With Boltzmann equation in r2SCAN, we obtain for Ge5P6 (C2/m) (temperature: 300) a direction-averaged lattice contribution to the thermal conductivity at room temperature from Boltzmann transport theory at the r2SCAN level of 20.16 W m⁻¹ K⁻¹, a smallest principal value of the lattice thermal conductivity tensor at room temperature calculated with the r²SCAN functional of 2.03 W m⁻¹ K⁻¹, a κ_L,max/κ_L,min (r2SCAN, 300 K) of 23.0, a mean fractional phonon linewidth ⟨Γ/ω⟩ at room temperature from r²SCAN of 0.5 % and a relative coherence contribution to the lattice thermal conductivity at room temperature (BTE, r2SCAN) of 0.48 %. Calculations on ordered Ta0.5Nb2.5Sn (P4_2/mcm) with r2SCAN meta-GGA yield a shear modulus of elasticity of 40 GPa and an elastic modulus of 113 GPa. Measurements on In0.5Ga0.5N (alloy, wurtzite, P63mc) find a band gap of 1.75 eV (film, 295 K, optical absorption). With HSE06 hybrid DFT, we obtain for ordered In0.5Ga0.5N (Pmc2_1) a computed E_g of 1.63 eV. With HSE06 hybrid DFT, we obtain for ZnGeClF3 (P2_13) an enthalpy of formation of -2.00 eV/atom. Calculations on GeClF2 (I4/mcm) with r2SCAN+rVV10 yield a shear modulus of elasticity of 32 GPa and an elastic modulus of 76 GPa. With HSE06 hybrid DFT, we obtain for Al2Rh2Ru2TiZr (P4mm) a magnetic moment of 0.00 μB/atom. Calculations on Zn6Ge5SiAs12 (I-4) with r2SCAN meta-GGA yield a calculated density of 5.21 g/cc, an energy relative to competing phases of 10 meV per atom and a cohesive energy per atom of 3.03 eV/atom. With Ziman's formula (on r2SCAN's electron-phonon coupling, with PBEsol's spin-orbit correction), we obtain for BiZr3Te2 (P-62m) (spin-orbit: if heavy) a d ln ρ_e-ph/dT at room temperature (r2SCAN, SOC-corrected where applicable) of 0.355 % per K. With rev-vdW-DF2, we obtain for CdZnSn2As4 (I-4) an enthalpy of formation of -0.14 eV/atom. With r2SCAN+U, we obtain for Zn4NiO5 (P1) (remark: the magnetic order is undecided) a site magnetic moment (max.) of 1.66 Bohr magnetons, a magnetic polarization J of 0.20 T and a magnetic energy difference ΔE = E_other − E_FM (lowest-energy other order) of 0.0 meV per magnetic atom. With r2SCAN+U, we obtain for NiV(PO4)2 (P21/m) a calculated density of 3.73 g/cc and an energy relative to competing phases of 45 meV per atom. Calculations on Mg2Ga2C5N10 (P-1) with r2SCANh yield an enthalpy of formation of -0.31 eV/atom.